Computed values

MS-B86bl predicts that GaAlNAs [No. 160] (+3.6% shear deformation between [0001] and [11-20]) has a density of states within about 0.2 eV of the Fermi level of 0.144 states/eV per atom, an energy relative to the unstrained cell of 2.508 meV/atom and a shear stress of 1.454 GPa.
DFT-PBEsol predicts that Mg3Te2S [No. 9] has a mean electron mass of 0.19 electron masses.
DFT-PBEsol gives IrC [No. 194] a calculated band gap of 0.00 eV.
LAK predicts that BaIrPdO6 [No. 149] ((0001) biaxial strain, ε = -0.8%) has a net moment of 0.33 μB per atom.
optB88-vdW predicts that Sr2IrCd [No. 8] has a density of states within about 0.2 eV of the Fermi level of 0.716 states/eV per atom and a mean Fermi velocity of 3.820 10⁵ m/s.
DFT-HSE06 gives KCuF2 [R-3m] an energy of formation of -2.08 eV per atom.
DFT-HSE06 gives Co4ZrTaSi4 [No. 65] a density of states within about 0.4 eV of the Fermi level of 0.298 states/eV per atom, a shear modulus (Hill average) of 136.6 GPa, a Young's modulus (Hill average) of 340.6 GPa, a highest zone-centre vibration of the computed cell of 546.1 cm⁻¹, an energy of mixing from Co2ZrSi2 and Co2TaSi2 in the I4/mmm structure of 3.099 meV/atom and a Poisson's ratio (Hill average) of 0.246.
DFT-HSE06 gives Ru2GeZn [No. 123] a bulk modulus of 209 GPa.
OFR2 predicts that LaZnSi [No. 187] has a calculated band gap of 0.00 eV.
DFT-r2SCAN predicts that GeSi2C2Sn [No. 156] (+5.4% shear deformation between [1-100] and [11-20]) has an electron-phonon coupling constant λ of 0.300 and an electrons' mean free path at 300 K of 11.32 nm.
DFT-PBEsol gives Li2HgSe2 [No. 139] a density of 5.310 g/cm³, a mean distance to the nearest neighbour of 2.555 Å, a lattice constant a of 3.849 Å, a lattice constant c of 15.72 Å and a mean distance from the Li site to its 5 nearest neighbours of 2.736 Å.
vdW-DF2 predicts that Sc3AlN4 [C2/m] (-0.75% biaxial strain in the (001) plane) has an energy relative to the unstrained cell of 1.631 meV/atom and a mean in-plane stress, positive in tension of -3.088 GPa.
PET-OMAD-S (machine-learned potential) predicts that MgCuP [P63mc] (remark: doubtful: it relaxed to a cell whose proportions differ from the given one's by over 8%) has a lowest optical phonon at the zone centre (negative if imaginary) of 76.41 cm⁻¹.
HSEsol+SOC predicts that Sr2Zn3 [No. 164] has a density of states within about 0.2 eV of the Fermi level of 0.537 states/eV per atom.
DFT-PBEsol gives Cd2HgZn3Se6 [No. 156] an energy of formation of -0.53 eV per atom.
DFT-PBEsol predicts that 2H-copper aluminum oxide [No. 194] has a volume of 9.9 Å³ per atom. When it is measured, the volume is 9.99 Å³/atom (diffraction).
MACE-MPA-0 (machine-learned potential) predicts that LaIrH6 [No. 166] ((11-20) biaxial strain, ε = +2.4%) has an energy relative to the unstrained cell of 4.770 meV/atom and a mean in-plane stress, positive in tension of 3.289 GPa.
DFT-PBEsol predicts that Sc3Ir2Zn [No. 123] has a resistivity from phonons at 300 K (in the basal plane) of 14.46 μΩ cm, a resistivity from phonons at 300 K (along c) of 11.78 μΩ cm, an electron-phonon coupling constant λ of 0.188 and an electrons' mean free path at 300 K of 18.65 nm.
rMS-RPBEl gives NiAs-type SnCu (+3% shear deformation between [0001] and [11-20]) a calculated band gap of 0.00 eV.
DFT-r2SCAN predicts that Ir3Mg [No. 65] has a volume of 14.4 Å³ per atom.
DFT-PBEsol predicts that Y2Pt2Te [No. 187] (at the lattice parameters of Y2Ni2Te) (remark: doubtful) has a resistivity from phonons at 300 K (in the basal plane) of 61.68 μΩ cm, a resistivity from phonons at 300 K (along c) of 101.1 μΩ cm, an electron-phonon coupling constant λ of 0.146 and an electrons' mean free path at 300 K of 9.490 nm.
HISS+SOC gives K2SnHfSe4 [No. 10] (+2.25% shear deformation between [100] and [010]) a calculated smallest direct gap of 0.884 eV, an energy relative to the unstrained cell of 1.427 meV/atom and a shear stress of 0.721 GPa.
rVV10 predicts that Kr [P63/mmc] (at 3 GPa) has a lowest optical phonon at the zone centre (negative if imaginary) of 47.65 cm⁻¹.
DFT-HSE06 gives V2Mo3 [No. 166] (remark: without LO-TO splitting) a top optical phonon of 282 cm⁻¹.